Simulation summary

ordered NiS$_{0.5}$Se$_{0.5}$ (space group I$\bar{4}$m2)
functional: N12-SX
remark: doubtful
theoretical energy gap: 1.2 eV

BaAs$_{2}$Cl$_{8}$ (space group C2/m)
functional: rev-vdW-DF2
theoretical energy gap: 2.7 eV

KNaPH (space group P3m1), uniaxially strained by +1.5% along [11$\bar{2}$0]
functional: LDA
theoretical energy gap: 0.9 eV

MnH2 (manganese dihydride) (space group No. 139), pressure: 15 GPa
functional: HSE
remark: not the ground state
theoretical energy gap: 0.0 eV

YTiPt$_{2}$ (space group P4/mmm)
functional: GGA-PBEsol
theoretical energy gap: 0.0 eV

K$_{2}$ZnSe$_{2}$ (space group Ibam)
functional: HSE
theoretical energy gap: 3.1 eV
experiment: band gap = 3.4 eV (powder, diffuse reflectance)

Y4N2STeSe (space group P1)
functional: GGA-PBEsol
theoretical energy gap: 0.9 eV

Sn4ZnTe5 (space group R-3m)
functional: HSE
theoretical energy gap: 0.0 eV

MnAl$_{2}$TiO$_{6}$ (space group R3)
functional: HSE
remark: not the ground state
theoretical energy gap: 3.4 eV

3R-indium(II) selenide, -1.2% (10$\bar{1}$0) biaxial strain
functional: evGW0@r²SCAN
theoretical energy gap: 1.4 eV
experiment: unstrained InSe (rhombohedral, R3m): band gap = 1.32 eV (indirect)

CaLaAg (space group I4mm), in the unit cell of CaLaZn
functional: HSE
theoretical energy gap: 0.0 eV

MgAu$_{2}$In (space group Fm$\bar{3}$m)
functional: HSE
theoretical energy gap: 0.0 eV

MoOs$_{3}$ (space group Pmmn)
functional: GGA-PBEsol
theoretical energy gap: 0.0 eV

AsCl$_{5}$ (arsenic(V) chloride) (space group P6$_{3}$/mmc)
functional: PBE0
theoretical energy gap: 3.5 eV

Mg2GeO4 (space group P-3m1)
functional: BLYP
theoretical energy gap: 3.6 eV
experiment: Mg2GeO4 (spinel, Fd-3m): optical gap = 5.1 eV (film, spectroscopic ellipsometry)

Cu$_{3}$O$_{2}$ (space group R$\bar{3}$m)
functional: r²SCAN-L
theoretical energy gap: 0.0 eV

AgPO$_{3}$ (silver(I) metaphosphate) (space group R$\bar{3}$), in the unit cell of AgVO$_{3}$
functional: HSE
theoretical energy gap: 1.9 eV

Hf$_{5}$S$_{2}$Se$_{4}$Te$_{4}$ (space group P3m1)
functional: LDA
theoretical energy gap: 0.0 eV

Rb$_{2}$CsNbO$_{4}$ (space group I$\bar{4}$2m), strained +4.5% in shear between [001] and [100]
functional: evGW0@r²SCAN
theoretical energy gap: 5.5 eV

Cd3MgO (space group Pm-3m)
functional: HSEsol+SOC
theoretical energy gap: 0.0 eV

ordered Hf$_{0.25}$Zr$_{0.75}$P (space group P3m1)
functional: MS0
theoretical energy gap: 0.0 eV

Ti$_{5}$Se$_{4}$ (space group I4/m), external pressure of 2.5 GPa
functional: HSE12
theoretical energy gap: 0.0 eV

C$_{16}$H$_{14}$IN$_{3}$S$_{2}$ (space group P1), external pressure of 6 GPa
functional: B1WC
theoretical energy gap: 3.3 eV

Sn5CdTe6 (space group C2/m), +2% uniaxial strain along [010]
functional: HSE
theoretical energy gap: 0.0 eV

ordered Cs$_{0.75}$Na$_{0.25}$O$_{2}$ (space group C2/m)
functional: HSE
theoretical energy gap: 0.0 eV

Ti$_{6}$C (space group P$\bar{3}$1m)
functional: HSE
theoretical energy gap: 0.0 eV

Ga$_{3}$Al$_{4}$P$_{6}$As (space group R3m), +3.6% biaxial strain in (0001), no Poisson relaxation
functional: HSE
theoretical energy gap: 2.1 eV

Ru$_{6}$Cu$_{2}$IrCo$_{6}$ (space group Cm)
functional: HISS
remark: not the ground state
theoretical energy gap: 0.0 eV

Cd$_{2}$PbSiP$_{4}$ (space group I$\bar{4}$2m), in the unit cell of Cd$_{2}$PbSiAs$_{4}$
functional: LDA
theoretical energy gap: 0.0 eV

Cs$_{2}$Ba$_{2}$AsSb (space group P4mm)
functional: M06-2X
theoretical energy gap: 3.2 eV

Ti5Al11 (space group P4mm), +2.4% uniaxial strain along [110]
functional: HSE
theoretical energy gap: 0.0 eV

Mg$_{2}$Si$_{2}$SbPAs$_{2}$ (space group P1)
functional: optB88-vdW
theoretical energy gap: 1.1 eV